{"compound": "rock-salt TmTe", "space_group": "Fm-3m", "system": "4f electrons in the valence", "method": "r2SCAN0", "average volume per atom [Å³/atom]": 32.7, "experimental value": "volume = 27.57 Å³/atom (diffraction)"}
{"compound": "tetragonal TlSe", "space_group": "I4/mcm", "method": "PBEsol", "average volume per atom [Å³/atom]": 27.5, "experimental value": "volume = 28.02 Å³/atom (diffraction)"}
{"compound": "MgSiO₃ ilmenite", "method": "HSEsol", "average volume per atom [Å³/atom]": 8.6, "experimental value": "volume = 8.75 Å³/atom (diffraction)"}
{"compound": "SbAs", "space_group": "R3m, No. 160", "method": "OFR2", "average volume per atom [Å³/atom]": 25.3, "experimental value": "SbAs (R-3m): volume = 25.35 Å³/atom (diffraction)"}
{"compound": "scheelite-type CaMoO₄", "space_group": "I4₁/a, No. 88", "method": "PET-MAD (a learned potential that was trained on r2SCAN), at its own relaxed structure and not DFT's", "average volume per atom [Å³/atom]": 13.0, "experimental value": "volume = 12.99 Å³/atom (298 K, diffraction)"}
{"compound": "α-ThSi2-type LaSi₂", "method": "PBE", "average volume per atom [Å³/atom]": 21.8}
{"compound": "L12 Mn₃Ir", "method": "optB88-vdW", "average volume per atom [Å³/atom]": 12.4}
{"compound": "C14 CaMg₂", "method": "HSE06", "average volume per atom [Å³/atom]": 28.5, "experimental value": "volume = 28.74 Å³/atom (293 K, diffraction)"}
{"compound": "BeTe", "space_group": "F4̄3m, No. 216", "method": "B3LYP", "average volume per atom [Å³/atom]": 23.2}
{"compound": "β-alumina (NaAl₁₁O₁₇)", "method": "vdW-DF3-opt2", "average volume per atom [Å³/atom]": 10.7, "experimental value": "volume = 10.53 Å³/atom (diffraction)"}
{"compound": "Bi₃(TeO₆)(BO₃)", "space_group": "P6₃, No. 173", "method": "BLYP", "average volume per atom [Å³/atom]": 15.3, "experimental value": "volume = 13.97 Å³/atom (293 K, diffraction)"}
{"compound": "long-period superstructure epsilon-Cu₃Sn", "method": "HSEsol", "average volume per atom [Å³/atom]": 13.8, "experimental value": "volume = 14.27 Å³/atom (293 K, diffraction)"}
{"compound": "α-Fe₂O₃", "method": "r2SCAN+rVV10", "average volume per atom [Å³/atom]": 9.9, "experimental value": "volume = 10.04 Å³/atom (diffraction)"}
{"compound": "LiV₃O₈", "space_group": "P2₁/m, No. 11", "method": "revPBE", "average volume per atom [Å³/atom]": 12.4, "experimental value": "volume = 11.48 Å³/atom (diffraction)"}
{"compound": "hexagonal LiIO₃", "method": "r2SCAN0", "average volume per atom [Å³/atom]": 13.1, "experimental value": "volume = 13.44 Å³/atom (diffraction)"}
{"compound": "K₂ReH₉", "space_group": "P6̄2m, No. 189", "method": "vdW-DF-cx", "average volume per atom [Å³/atom]": 11.9, "experimental value": "volume = 12.30 Å³/atom (diffraction)"}
{"compound": "AlN", "space_group": "F-43m", "method": "BEEF-vdW", "average volume per atom [Å³/atom]": 10.7, "experimental value": "AlN (P63mc): volume = 10.43 Å³/atom (diffraction)"}
{"compound": "A15 Nb₃Au", "method": "HSE06+D3", "average volume per atom [Å³/atom]": 16.8, "experimental value": "volume = 17.66 Å³/atom (diffraction)"}
{"compound": "wurtzite CdSe", "space_group": "P6₃mc, No. 186", "method": "HSE06+D3", "average volume per atom [Å³/atom]": 27.8, "experimental value": "volume = 28.05 Å³/atom (diffraction)"}
{"compound": "KCu4AsS4", "space_group": "P21", "method": "rev-vdW-DF2", "average volume per atom [Å³/atom]": 19.4, "experimental value": "volume = 19.65 Å³/atom (293 K, diffraction)"}
{"compound": "YCl₃", "space_group": "C2/m, No. 12", "method": "PET-MAD (a learned potential that was trained on r2SCAN), at its own relaxed structure and not DFT's", "average volume per atom [Å³/atom]": 31.9, "experimental value": "volume = 31.05 Å³/atom (diffraction)"}
{"compound": "bcc Ba", "method": "MS2", "average volume per atom [Å³/atom]": 63.6, "experimental value": "volume = 63.44 Å³/atom (300 K, diffraction)"}
{"compound": "Heusler Ni2HfAl", "space_group": "Fm-3m", "method": "MS2", "average volume per atom [Å³/atom]": 13.6}
{"compound": "CeOs4P12", "space_group": "Im-3", "method": "AM05", "average volume per atom [Å³/atom]": 15.2}
{"compound": "Ba(IO₃)₂·H₂O", "space_group": "C2/c, No. 15", "method": "LDA", "average volume per atom [Å³/atom]": 13.6, "experimental value": "volume = 14.91 Å³/atom (diffraction)"}
{"compound": "CuNb3O8", "space_group": "P21/c", "method": "PBE0", "average volume per atom [Å³/atom]": 11.8, "experimental value": "volume = 11.67 Å³/atom (diffraction)"}
{"compound": "MgIn₂S₄", "space_group": "Imma, No. 74", "method": "r2SCAN+rVV10", "average volume per atom [Å³/atom]": 22.0, "experimental value": "MgIn2S4 (Fd-3m): volume = 21.80 Å³/atom (diffraction)"}
{"compound": "rhombohedral perovskite PrAlO₃", "method": "AM05", "average volume per atom [Å³/atom]": 10.7, "experimental value": "volume = 10.78 Å³/atom (diffraction)"}
{"compound": "rock-salt MgO", "method": "LDA", "average volume per atom [Å³/atom]": 9.0, "experimental value": "volume = 9.35 Å³/atom (300 K, diffraction)"}
{"compound": "WB₄", "space_group": "P6₃/mmc, No. 194", "method": "r2SCANh", "average volume per atom [Å³/atom]": 8.2}
{"compound": "B1 AgF", "method": "LDA", "average volume per atom [Å³/atom]": 13.7, "experimental value": "volume = 14.89 Å³/atom (diffraction)"}
{"compound": "CoGa₃", "space_group": "P4₂/mnm, No. 136", "method": "r2SCAN+D4", "average volume per atom [Å³/atom]": 15.1, "experimental value": "volume = 15.33 Å³/atom (diffraction)"}